Calculated properties

Crystal; Symmetry; Case; Functional; Result; measured
BGaNSb; R3m; -; r2SCAN+rVV10; D(E) averaged from about 0.2 eV below to about 0.2 eV above EF 0.122 states/eV per atom; -
intermetallic Ti₃Ru₂Al₃; Pmm2; -; DFT (PBE); magnetic moment per atom 0.07 μB/atom; -
lead selenide; -; free-standing 2D crystal, on the lattice of SnSe; DFT (r2SCAN); electron affinity χ 2.82 eV; -
thallium telluride Tl₂Te₅; I4/m; -; PET-OMat-S (machine-learned potential); average volume per atom 37.4 Å³/atom; -
Ru3Ir; Pmm2; -; DFT (r2SCAN); "volumetric mass density 14.98 g cm⁻³; ⟨dNN⟩ 2.656 Å; cell length a 2.715 Å; unit-cell edge length b 4.294 Å; length of lattice vector c 4.710 Å; average Ir-site bond length (12 nearest neighbors) 2.690 Å"; -
CuAu-ordered In₀.₅Ga₀.₅P; -; -; LAK; theoretical energy band gap 1.69 eV; In0.5Ga0.5P (alloy, F-43m): band gap 1.9 eV (295 K)
intermetallic YTaReZn; F4̄3m; on the lattice of ScTaReZn; DFT (PBEsol); "D(E) averaged from about 0.2 eV below to about 0.2 eV above EF 0.710 states/eV per atom; average vF 3.478 10⁵ m/s"; -
praseodymium(III) oxide; P3̄m1; -; DFT (PBEsol); "cell length a 3.780 Å; length of lattice vector c 5.858 Å; volumetric mass density 7.554 g cm⁻³; ⟨dNN⟩ 2.342 Å; minimum distance from O to its nearest neighbors 2.277 Å; longest O–neighbour distance in the first coordination sphere 2.604 Å"; a = 3.86, c = 6.018 Å (La2O3 type), density 6.88 g/cm³ (trigonal)
Co7NiSi8; R3; -0.75% biaxial strain in the (0001) plane; DFT (PBEsol); "D(E) averaged from about 0.4 eV below to about 0.4 eV above EF 0.297 states/eV per atom; strain-induced change in total energy 1.720 meV atom⁻¹; mean in-plane stress σ∥ (positive = tensile) -3.439 GPa"; -
Ga2AlN3; P3m1; at 6 GPa; DFT (PBEsol); theoretical energy band gap 2.53 eV; Ga2AlN3 (alloy, P63mc): band gap 4.09 eV (film, photoluminescence peak)
hcp magnesium; P6₃/mmc; -2.4% biaxial strain in the (11-20) plane; DFT (r2SCAN); lowest optical-branch frequency at the BZ center (negative for an imaginary mode) 134.8 cm⁻¹; -
cesium lead chloride Cs₄PbCl₆; R3̄c; -; DFT (PBE); average volume per atom 40.1 Å³/atom; -
ordered Ga₀.₅Al₀.₅Sb; P4̄m2; -; PET-MAD-S 1.6+D3(BJ) (machine-learned potential); average volume per atom 28.7 Å³/atom; -
ordered Ba₀.₅Sr₀.₅HfAu₂Bi₂; R3m; -; DFT (PBEsol); D(E) averaged from about 0.4 eV below to about 0.4 eV above EF 0.490 states/eV per atom; -
intermetallic Mn₃Ni₃Sn₂; Pm; -; DFT (PBE); average volume per atom 14.2 Å³/atom; -
intermetallic Li₃Mg; Fm3̄m; -; DFT-LDA; average volume per atom 18.9 Å³/atom; -